First-principles data

r²SCAN+U gives CoMnO2 in Pmc21 a magnetic moment of 0.50 μB per atom.
PBE gives WBaO4 in P3121, #152 a theoretical band gap of 4.58 eV.
PBEsol predicts that SrRh2Bi2 in P3221 has a theoretical band gap of 0.00 eV.
r²SCAN+rVV10 gives CoRbI3 in Pm-3m, #221 a volume of 34.8 Å³ per atom.
r2SCAN predicts that Al2Se3 in Cc, #9 has a density of 3.81 g/cm³, an energy above competing phases of -44 meV/atom and a cohesive energy of 3.96 eV/atom. Measurements on Al2Se3 (Cc) find a density of 3.91 g/cm³ (monoclinic). Measurements on Al2Se3 (phase not stated) find a cohesive energy of 3.93 eV per atom (heats of formation).
r2SCAN gives Os2LaO6 in P21/m, #11 a magnetic moment of 0.00 μB per atom.
the Hubbard-I limit (on PBEsol, with multiplets scaled to measurement) gives Tl5Sm3 in Cmcm, #63 a height of the empty 4f level above the Fermi level of 0.56 eV and a valence of the lanthanide in the Hubbard-I limit of 3.
r2SCAN gives Be2Mn2Th in I4/mmm, #139 a formation energy of 0.04 eV per atom.
r²SCAN+rVV10 predicts that Rb8Pd3Sb8 in C2/m (no spin) has a density of 4.76 g/cm³, a cohesive energy of 2.76 eV/atom and a states at Fermi level of 0.104 per eV per atom.
r2SCAN gives HfHO in P4/nmm, #129 a magnetic moment of 0.00 μB per atom.
r2SCAN predicts that Ga2Nb3Ti3B in P-62m, #189 (spin polarization neglected) has a theoretical band gap of 0.00 eV.
r2SCAN gives V3TlO8 in P21/m, #11 a volume of 13.7 Å³ per atom. Experiment gives it a volume of 13.55 Å³/atom (diffraction).
r2SCAN predicts that LaBC5 in Amm2, #38 has a bulk modulus of 175 GPa.
r²SCAN+U gives CoF in Fm-3m a volume of 11.3 Å³ per atom.
PBE predicts that Rb2AgVS4 in Fddd has a density of 3.19 g/cm³, an energy above competing phases of -43 meV/atom and a cohesive energy of 3.69 eV/atom.
r2SCAN predicts that V4La3CaO12 in P-42m, #111 has a density of 6.06 g/cm³, an energy above competing phases of 7 meV/atom, a cohesive energy of 6.55 eV/atom and a states at Fermi level of 0.27 per eV per atom.
r2SCAN gives AlMgLu in Imma, #74 a volume of 21.5 Å³ per atom.
r2SCAN predicts that Hf2NaN3 in I4/mmm, #139 has a density of 7.84 g/cm³, an energy above competing phases of 85 meV/atom and a cohesive energy of 6.27 eV/atom.
r2SCAN gives Ta2BiCsO7 in Amm2, #38 a density of 7.72 g/cm³, an energy above competing phases of 35 meV/atom and a cohesive energy of 6.12 eV/atom.
r2SCAN predicts that BeIr3GdB in P63/mmc, #194 has a magnetic moment of 1.20 μB per atom.
r2SCAN gives MnSrF6 in R-3m, #166 a density of 4.31 g/cm³, an energy above competing phases of -143 meV/atom and a cohesive energy of 4.62 eV/atom. When it is measured, the density is 4.43 g/cm³ (BaGeF6 type, powder, X-ray density).
r2SCAN predicts that RbOCN in Pbcm, #57 has an electronic permittivity by r2SCAN of 2.34.
r²SCAN+U predicts that Mn3SrO4 in R-3m, #166 has a formation energy of -2.16 eV per atom.
r2SCAN predicts that NiGd2Si2 in C2/m, #12 (remark: the magnetic order is undecided) has a largest atomic moment of 7.25 μB, a magnetisation of 1.81 T, a size of the spin polarisation at Fermi level of 1 % and a lead of parallel spins over the best other order of 0.0 meV per magnetic atom.
r²SCAN+rVV10 predicts that RbCuMnF6 in C2/c has a largest atomic moment of 3.17 μB, a magnetisation of 0.00 T and a lead of parallel spins over the best other order of -40 meV per magnetic atom.
PBE predicts that Be2BO2N in P3m1 has a theoretical least direct gap of 5.68 eV.
r2SCAN predicts that MnCr2Si6 in Fmmm, #69 has a density of 5.22 g/cm³, an energy above competing phases of 31 meV/atom, a cohesive energy of 4.47 eV/atom and a states at Fermi level of 0.15 per eV per atom.
PBE predicts that AlLi9 in R-3m, #166 has a density of 0.80 g/cm³, an energy above competing phases of 11 meV/atom, a cohesive energy of 1.83 eV/atom and a states at Fermi level of 0.47 per eV per atom.
r2SCAN gives Pt4Lu4Li3Si4 in P-43m, #215 a volume of 16.8 Å³ per atom.
r²SCAN+rVV10 predicts that Mn3Co2S4Br2 in P-4m2, #115 has a volume of 22.0 Å³ per atom.
the learned potential PET-MAD, at its own relaxed structure and not DFT's predicts that RhTl2I5 in P-1, #2 has a volume in a learned potential, at its own relaxed structure of 38.48 Å³ per atom, a formation energy in a learned potential, at its own relaxed structures of -0.515 eV per atom and an energy above rivals in a learned potential, at its own relaxed structures of 55 meV per atom.
r²SCAN+U+rVV10 predicts that MnLiO2 in Cm, #8 has a largest atomic moment of 3.27 μB, a magnetisation of 0.00 T and a lead of parallel spins over the best other order of -48 meV per magnetic atom. Measurements on MnLiO2 (Pmmn) find an ordered moment of 3.69 μB (for Mn, 11 K, neutron powder diffraction).